Calculations on a N dopant on an O site (site 1 of 3) in SiO$_2$ (silica) (I4$_1$/amd, no. 141) (3.12% N) with PBEsol yield a total magnetic moment per cell of 1 Bohr magnetons and a maximum site-projected spin moment of 0.551 Bohr magnetons.
With HSE06, we obtain for neutral interstitial vanadium in PbVAsO$_6$ (P312, no. 149) (27-atom cell, from the pure elements) (remark: doubtful: it includes the strain energy of another functional's geometry) a ΔE$_f$ of -5.31 eV.
Calculations on the (10-10) surface of BaHfS3 (R-3c) (4.1 Å film) with HSE06 yield an E$_{vac}$ − E$_{VBM}$ of 6.85 eV.
Calculations on Pb substituting for V in rutile VO2 (P42/mnm) (1 in 8) with LDA yield a N(E) within ~0.4 eV of E$_F$ of 0.584 states/eV per atom, a spin polarisation near the Fermi level of 42.28 %, a total magnetic moment per cell of 6.523 Bohr magnetons and a maximum site-projected spin moment of 1.047 Bohr magnetons.
Calculations on ZrTi$_3$Ta$_4$Ge$_4$ (Amm2, no. 38) with PET-OMat-S (machine-learned potential) yield a K$_0$ of 143 GPa.
With r2SCAN, we obtain for the (111) surface of L12 UIr$_3$ (11.6 Å film) a work function Φ of 4.20 eV.
With HISS, we obtain for the (11$\bar{2}$0) surface of Mo$_2$CSi (P$\bar{6}$m2, no. 187) (8.9 Å film) a calculated energy gap of 0.00 eV.
Calculations on Y substituting for Sc in ScNi2 (Fd-3m) (1 in 8) with PBEsol (remark: doubtful: the average over energy may be far from the value at the Fermi level itself, and can even change the other way) yield a N(E) within ~0.4 eV of E$_F$ of 0.791 states/eV per atom.
With GAM, we obtain for Ag$_4$Cu (P4/nmm, no. 129) (remark: doubtful: it includes the strain energy of another functional's geometry) an enthalpy of formation of 0.10 eV/atom.
With optB88-vdW, we obtain for HfPt$_4$S$_4$Se$_6$ (Cm, no. 8) an orientationally averaged effective hole mass (harmonic average) of 0.784 m0.
With r2SCAN+rVV10, we obtain for neutral Se on the Pb site (site 4 of 6) in Pb$_6$SnSe$_4$Te$_3$ (Cm, no. 8) (42-atom cell) a total magnetic moment per cell of 2 Bohr magnetons and a maximum site-projected spin moment of 0.542 Bohr magnetons.
Calculations on Tl$_2$TeCl$_2$Br$_4$ (C2/m, no. 12) with PBEsol yield an orientationally averaged effective hole mass (harmonic average) of 3.726 m0.
With rVV10, we obtain for NaLiReI$_6$ (P312, no. 149) (remark: not the ground state; doubtful) an electron effective mass of 0.92 m0.
Calculations on the (100) surface of YFe$_2$GeP (I4mm, no. 107) (7.7 Å film) with HSE06 (remark: doubtful) yield a work function Φ of 4.00 eV.
With TM, we obtain for a neutral Li interstitial in ThFe4P12 (Im-3) (34-atom cell, from the pure elements) (remark: doubtful: it includes the strain energy of another functional's geometry) a ΔE$_f$ of 1.84 eV.
Calculations on a neutral Ni vacancy (site 3 of 3) in Ni5Si (Cmmm) (36-atom cell) with r2SCAN yield a N(E) within ~0.4 eV of E$_F$ of 0.812 states/eV per atom, a spin polarisation near the Fermi level of -44.14 % and a maximum site-projected spin moment of 0.506 Bohr magnetons.
Calculations on Ca$_2$PtO$_4$ (Cmmm, no. 65) with HSE06 yield a lattice parameter a of 6.798 Å, a unit-cell parameter b of 9.207 Å and a c-axis lattice parameter of 3.212 Å.
Calculations on an As dopant on a N site (site 1 of 2) in Ba$_2$CN$_2$BrI (Cm, no. 8) (1 in 8) with sX-LDA yield a calculated largest energy gap near the Fermi level of 3.247 eV and a calculated electronic gap between occupied and empty levels of 3.247 eV.
Calculations on Mn$_5$B$_2$Ge (Fmmm, no. 69) with r2SCAN+rVV10 yield a N(E) within ~0.4 eV of E$_F$ of 0.514 states/eV per atom, a spin polarisation near the Fermi level of 26.60 % and a maximum site-projected spin moment of 2.680 Bohr magnetons.
Calculations on a neutral O interstitial in BaSc2Se4O12 (P-1) (38-atom cell, from the pure elements) with r2SCAN+D3(BJ)-ATM (remark: doubtful: it includes the strain energy of another functional's geometry) yield a ΔE$_f$ of -0.12 eV.
Calculations on B substituting for Si (next to 4 Si) in GeSi2 (Pmna) (1 in 16) with mBJ (remark: doubtful: the k-points may have missed a band edge, or a crossing of bands) yield a calculated largest energy gap near the Fermi level of 0.958 eV.
With r2SCAN0, we obtain for Ta substituting for La in tetragonal LaVO4 (I41/amd) (1 in 6) (remark: doubtful) a calculated largest energy gap near the Fermi level of 3.530 eV. Experiment gives undoped LaVO4 (monoclinic monazite, P21/c) a band gap of 3.4 eV (powder, 300 K, diffuse reflectance).
Calculations on the (100) surface of LiSrBi (Pnma, no. 62) (16.2 Å film) with HSE06 (remark: doubtful: the cells may differ in a second way, such as a distortion that only some of them made, so their differences needn't come from the stated change) yield a calculated energy gap of 0.92 eV.
Calculations on a neutral Hf-site vacancy (site 1 of 3) in Hf$_3$Zr$_3$CN$_5$ (P3m1, no. 156) (36-atom cell) with r2SCAN yield a N(E) within ~0.4 eV of E$_F$ of 0.237 states/eV per atom.
Calculations on the (010) surface of Pu (plutonium) (Fddd, no. 70) (9.7 Å film) with r2SCAN yield a work function Φ of 3.21 eV.
With PBEsol, we obtain for the (100) surface of Li2TlMnBr6 (P-1) (5.2 Å film) a surface energy γ of 0.15 J/m².
Calculations on the (11-20) surface of Co3Pd3Ni (R3m) (6.5 Å film) with PBEsol yield a magnetic moment per atom of 1.03 μB/atom.
Calculations on monoclinic Tl2RuCl2Br4 (No. 12) with PBEsol yield an enthalpy of formation of -0.72 eV/atom.
With PBEsol, we obtain for a (100)-oriented film of BaAg$_2$Ge$_2$ (about 9 Å thick, with Au for the outermost Ag) (remark: doubtful) a N(E) within ~0.2 eV of E$_F$ of 0.540 states/eV per atom.
With LDA, we obtain for Bi substituting for Te in a sheet of ScTeI (1 in 12) (remark: doubtful) a work function Φ of 5.46 eV.
With r2SCAN+rVV10, we obtain for a Nb dopant on a Bi site (next to 3 S) in Bi$_3$Te$_2$S (P$\bar{3}$m1, no. 164) (1 in 18) a substitutional energy of -0.36 eV.
Calculations on Cu substituting for Rh in FeRh2In (Fm-3m) (1 in 16) with r2SCAN yield a N(E) within ~0.4 eV of E$_F$ of 0.727 states/eV per atom, a spin polarisation near the Fermi level of -51.57 %, a total magnetic moment per cell of 36.87 Bohr magnetons and a maximum site-projected spin moment of 3.512 Bohr magnetons.